Simulation summary

Ga2O3 [R-3c], on the lattice of Al2O3 | DFT (r2SCAN) | GH 136.3 GPa | E_VRH 366.9 GPa | elastic constant C11 611.8 GPa | elastic constant C12 340.3 GPa | elastic constant C13 291.0 GPa [experiment: Ga2O3 (R-3c): Young's modulus = 283.4 GPa (film, (0001) face, nanoindentation); unstrained Ga2O3 (C2/m): shear modulus = 79.9 GPa (single crystal, resonant ultrasound spectroscopy)]
TiMoN2 [P-6m2] | PET-MAD-S 1.6 (machine-learned potential) | GH 116.9 GPa | E_VRH 311.0 GPa | elastic constant C11 413.1 GPa | elastic constant C12 203.4 GPa | elastic constant C13 280.1 GPa | elastic constant C33 402.7 GPa
rock salt AgBr, initially P21/m | r2SCAN+D3(BJ)+SOC | GH 10.65 GPa | E_VRH 29.81 GPa | elastic constant C11 75.02 GPa | elastic constant C12 36.16 GPa | elastic constant C44 6.95 GPa | energy difference ΔE vs. the rock salt (B1) structure 0.03 meV/atom [experiment: shear modulus = 8.8 GPa, Young's modulus = 25.3 GPa, C11 = 56.1 GPa (300 K), C12 = 33 GPa (single crystal, 293 K, ultrasonic), C44 = 7.2 GPa (bromyrite, single crystal, 299 K)]
ordered Si0.5Sn0.5 [Imm2] | DFT (PBEsol) | GH 34.71 GPa | E_VRH 87.32 GPa | νH 0.258 | empirically estimated Vickers hardness 5.241 GPa | polycrystalline longitudinal elastic wave velocity vl 4.836 km s⁻¹ | speed of sound (shear waves, polycrystal) 2.762 km s⁻¹
wurtzite MgSe | DFT (PBE) | GH 15.90 GPa | E_VRH 42.71 GPa | elastic constant C11 68.48 GPa | elastic constant C12 37.46 GPa | elastic constant C13 31.81 GPa
ordered CaCl1.5Br0.5 [P-6m2] | DFT (PBEsol) | GH 7.09 GPa | E_VRH 19.54 GPa | elastic constant C11 32.39 GPa | elastic constant C12 29.51 GPa | elastic constant C13 2.79 GPa
LaFe2BiO6 [R32] | CHGNet 0.3.0 (machine-learned potential) | GH 45.20 GPa | E_VRH 121.3 GPa | elastic constant C11 204.4 GPa | elastic constant C12 114.5 GPa | elastic constant C13 84.57 GPa | elastic constant C33 184.2 GPa
ZnSe [P6_3mc], fixed ZnS cell | PET-MAD-S 1.6 (machine-learned potential) | GH 25.31 GPa | E_VRH 70.90 GPa | elastic constant C11 152.7 GPa | elastic constant C12 103.9 GPa | elastic constant C13 94.25 GPa | elastic constant C33 182.8 GPa [experiment: unstrained ZnSe (F-43m): shear modulus = 29.1 GPa, Young's modulus = 75.4 GPa (polycrystal, ultrasonic pulse-echo overlap)]